RPBE predicts that monoclinic CuF$_2$ [P2$_1$/c, no. 14] has a spin moment of Cu of 0.63 μB. In experiments on it, the ordered moment is 0.75 μB (monoclinic distorted rutile, for Cu, neutron powder diffraction).

B3LYP predicts that CuSO4 [Pnma] has a spin moment of Cu of 0.77 μB. As measured, it has an ordered moment of 0.8 μB (CuSO4 type, for Cu, neutron diffraction).

LDA gives CuCd(SeO3)2 [P21/c] a spin moment of Cu of 0.57 μB.

r2SCAN+rVV10 gives Rb2CuCl4 [Cmce] a spin moment of Cu of 0.59 μB.

rVV10 predicts that perovskite KCuF3 [I4/mcm] has a spin moment of Cu of 0.61 μB. When it is measured, the ordered moment is 0.49 μB (for Cu, neutron diffraction).

BLYP gives T′-Nd2CuO4 [I4/mmm] (remark: 4f moments left out) a spin moment of Cu of 0.00 μB. Experimentally, it has an ordered moment of 0.4 μB (single crystal, for Cu, 78 K, neutron diffraction).